DFT results

TiVGe2 (Pmmm) | DFT (PBEsol) (remark: without LO-TO splitting) | highest phonon wavenumber at q = 0 (without LO–TO splitting) 364 cm^-1
moissanite-6H (SiC) | DFT (r2SCAN) | E_form -0.36 eV per atom; vs experiment: formation enthalpy -65.2 kJ/mol (6H, 298 K)
monoclinic ordered Cd0.25Zn0.75O (Cm), +2.25% biaxial strain in the (001) plane, other dimensions held | DFT (PBE) | mean distance to the closest neighbouring atom 2.057 angstrom | shortest Zn nearest-neighbour distance 2.009 angstrom | longest center-to-vertex distance in the Zn coordination polyhedron 2.097 angstrom
trigonal Co1 Ni1 Ru2 (P3m1), on the lattice of Ru2IrNi | DFT (PBE) | net magnetic moment μ 0.55 μ_B/atom
PtNi3Ge2Si2 (Pm), +0.75% biaxial strain in the (001) plane | DFT (LDA) | electronic density of states near the Fermi level (within about 0.2 eV) 0.304 states/eV per atom
InBN2 (Pmma) | DFT (LDA) | m_e* 0.21 mₑ
orthorhombic Ag1 Cu1 O1 (Cmcm), -1.5% biaxial strain in the (100) plane | DFT (PBEsol) | m_e* 4.87 mₑ
tetragonal Al2 La1 O6 Y1 (I-42m), +1.6% biaxial strain in the (001) plane, other dimensions held | DFT (PBE) | calculated band gap 3.78 eV
monoclinic Ge2 O3 Zn1 (C2/m) | HSE06@PBE | calculated minimum vertical band gap 3.133 eV
monoclinic Re1 S4 Zn1 (P2/m) | DFT (r2SCAN) | electronic density of states near the Fermi level (within about 0.2 eV) 0.440 states/eV per atom
orthorhombic Cd1 Li1 O4 P1 (Pnma), -2.25% uniaxial strain along [100] | HSE06@PBE | calculated minimum vertical band gap 5.197 eV
monoclinic Co1 Ge2 Pd3 Si2 (Pm), at 9 GPa | DFT (r2SCAN) | volume per atom 13.9 A^3/atom
TiAlC2 (P4/mmm) | DFT (PBEsol) | electronic density of states near the Fermi level (within about 0.2 eV) 0.518 states/eV per atom | average Fermi velocity 4.281 10⁵ m/s
wurtzite InAs, on the lattice of InP | DFT (PBE) (remark: doubtful: the gap is so narrow that the bands may be crossed or inverted) | calculated band gap 0.09 eV; vs experiment: InAs (wurtzite, P63mc): band gap 0.44 eV (nanostructure, 300 K, polarized photocurrent spectroscopy)
monoclinic ordered Si0.5Ge0.5 (Cm), +1.5% shear strain between [010] and [001] | PET-MAD-S 1.6 (machine-learned potential) | E(ε) − E(0) 0.706 meV/atom | τ_shear 0.668 GPa
cubic Au1 Cu2 Ti1 (F-43m) | rVV10 | electronic density of states near the Fermi level (within about 0.2 eV) 0.882 states/eV per atom | average Fermi velocity 3.085 10⁵ m/s